Simulation summary

When MnGaSi (space group No. 139) is calculated with SevenNet-0 (machine-learned potential), the lowest zone-centre optic mode frequency (negative when imaginary) is 66.50 cm⁻¹. We ran GGA-PBEsol on AgAu2Al (space group No. 194) and found that its elastic stiffness constant C33 is 170.6 GPa, its elastic stiffness constant C44 is 37.11 GPa, its Poisson's ratio ν_H in the Hill approximation is 0.380, its v_L (polycrystal) is 3.736 km s⁻¹, its S-wave velocity of the polycrystalline material is 1.641 km s⁻¹ and its Θ_D (elastic) is 212.6 K. We ran r²SCAN on SrAg2SiTe4 (space group I222) and found that its ΔH_f is -0.57 eV per atom. When Cu2GaAlS3Se (space group No. 1) is calculated with PBEsol0+SOC, the calculated energy gap is 3.11 eV. When Co3RuGeSi3 (space group No. 146) is calculated with PET-OMat-S (machine-learned potential) (remark: without LO-TO splitting), the highest Γ-point phonon frequency is 403 cm⁻¹. We ran HSE on cubic perovskite SrWO3 and found that its DOS near E_F (about ±0.4 eV) is 0.273 states/eV per atom and its maximum zone-centre phonon frequency ω_max of the modelled cell is 690.9 cm⁻¹. We ran PET-MAD-S 1.6 (machine-learned potential) on Bi2WO6 (space group No. 41) (-2.25% uniaxial strain along [010]) and found that its V/N is 13.8 Å³/atom. Experiment gives unstrained Bi2WO6 (Pca21) a volume of 13.53 Å³/atom (296 K, diffraction). We ran PBEsol+D3(BJ) on SOBr2 (space group No. 11) and found that its V/N is 23.5 Å³/atom.